Calculated properties

orthorhombic Rb2Cu2OSe (#38) / r²SCAN+D3(BJ) / V/N 27.4 Å3/atom
cubic antiperovskite Sr3SiO (Pm-3m) / DFT-PBEsol / V/N 24.8 Å3/atom; vs observed: Sr3SiO (Pnma): volume 25.54 Å³/atom (diffraction)
BaCuSn2Ge (I4mm) / SevenNet-0 (machine-learned potential) / V/N 25.4 Å3/atom
tetragonal Ti4SnGeAs2Te4 (#121) / HSE06+D3(BJ) / V/N 18.9 Å3/atom
orthorhombic Sr4InGa5Si2 (#44) / DFT-r2SCAN / V/N 25.7 Å3/atom
Ta2Co (I4/mcm) / PET-OMAD-S (machine-learned potential) / V/N 15.1 Å3/atom; vs observed: volume 15.49 Å³/atom (diffraction)
6H hexagonal perovskite Ba3SrTa2O9 / r²SCAN+rVV10 / V/N 16.3 Å3/atom; vs observed: volume 16.35 Å³/atom (diffraction)
BaPd2Sn2 (C2/m) / DFT-PBEsol / V/N 24.5 Å3/atom
cubic TiIrHgAl (#216) / r²SCAN+D3(BJ)-ATM / V/N 15.9 Å3/atom
CuPt-type InAlP2, ε_[0001] = +2%, uniaxial / GFN1-xTB (tight binding) / V/N 24.0 Å3/atom
orthorhombic BaSbAs (#38), at 1.5 GPa / DFT-PBEsol / V/N 30.1 Å3/atom
rhombohedral Mn2Ge2STe3 (#160) / DFT-PBEsol (remark: not the ground state) / V/N 22.5 Å3/atom